Simulation summary

Crystal; Symmetry; Case; observed; Method; Remark; Result
ZrTi7N8; Fm-3m; (100) surface; -; DFT (r2SCAN); -; adsorption energy of intact H2O (r²SCAN) -0.63 eV
AsBSi2; I-42d, #122; interstitial As (As_i); -; the study of a defect (r2SCAN, against HSE06's band edges); -; "defect formation enthalpy at mid-gap E_F under the growth conditions most favourable to the defect 5.21 eV; interstitial E_f at E_F = E_g/2 (elemental chemical potential) 4.96 eV"
HfK2Se3; C2/m, #12; -; -; r2SCAN+rVV10; -; static relative permittivity ε_r screening a point charge 13.3
Nb2STe2; P21/m, #11; -; -; DFT (r2SCAN); -; "volumetric mass density 5.83 g/cm³; energy relative to the most stable decomposition products 84 meV atom⁻¹; cohesion energy 4.81 eV/atom; DOS(E_F) 0.19 per eV per atom"
GeMnN2; Pna21, #33; O interstitial defect (O_i); -; DFT (r2SCAN); -; "change in cell volume induced by one extra oxygen atom 1.3 Å3; net spin moment change of the simulation cell after inserting one oxygen atom 0.00 μ_B"
Fe3GaSi2; P212121, #19; -; -; DFT (r2SCAN); -; atomic volume 11.6 A^3/atom
CdSb2; I4122, #98; (100) surface; -; r2SCAN+rVV10; -; surface energy σ 0.54 J m⁻²
Pt2Mo-type VNi2; Immm; -; volume 11.57 Å³/atom (diffraction); DFT (r2SCAN); -; atomic volume 11.1 A^3/atom
Ac4LaPt4; C2/m, #12; (31-2) surface; -; DFT (r2SCAN); -; surface energy σ 0.66 J m⁻²
CrO6TeY; P-31c, #163; (10-12) surface; -; r2SCAN+U; -; valence band maximum below the vacuum level 5.35 eV
KSn(C2O4)F; P21/c; -; -; r2SCAN+rVV10; -; ΔE_f -1.68 eV/atom
CuO8W2Y; P2/c, #13; start: r²SCAN, carriers: electrons; -; G0W0 from r2SCAN; -; "m_e* (G0W0, lightest direction) 1.78 m₀; G0W0 electron effective mass along the heaviest direction 7.74 m₀; assured m*_DOS,e (G₀W₀) 3.04 m₀; electron Fermi-surface complexity factor from one-shot GW 1.8; assured n-type complexity factor calculated with G0W0 1.7"
BaLa2O2; I4/mmm, #139; -; -; r2SCAN, for its lowest face; -; "surface energy 0.39 J m⁻²; Φ 2.95 eV"
CaSn4Te5; R-3m, #166; -; -; hybrid DFT (HSE06); -; computed VBM–CBM gap 0.58 eV
Cd2NNb3; P4132, #213; -; -; DFT (r2SCAN); -; atomic volume 15.7 A^3/atom
LaZn2PN4; I-42m; -; -; HSE06 with spin-orbit coupling where it matters, over all directions; -; effective mass of electrons 0.34 m₀
AlFe2Pt3; Cmmm, #65; -; -; DFT (r2SCAN); -; ΔE_f -0.58 eV/atom
Pr2Pt3; Cmce, #64; -; -; DFT (r2SCAN); -; "shear modulus μ 35 GPa; modulus of elasticity in tension 97 GPa"
defect chalcopyrite Al2Te4Zn; -; -; -; hybrid DFT (HSE06); -; atomic volume 31.1 A^3/atom
cubic Mg3N2; -; -; -; DFT (r2SCAN); -; atomic volume 12.2 A^3/atom
FN2Ti2; I4/mmm, #139; (001) surface; -; RPBE; -; DFT-RPBE adsorption energy E_ads of O 0.785 eV
GeNiO4Zn; Pnma, #62; -; -; r2SCAN+U; the magnetic order is undecided; "largest atomic magnetic moment 1.70 μ_B; magnetization 0.31 T; min(E_non-FM) − E_FM -1 meV per magnetic atom"
Ag8F28MnSc3Zn4; Pm, #6; (101) surface; -; DFT (r2SCAN); -; surface energy σ 0.45 J m⁻²
AsErOZn; P4/nmm, #129; (101) surface; -; DFT (r2SCAN); -; surface energy σ 0.97 J m⁻²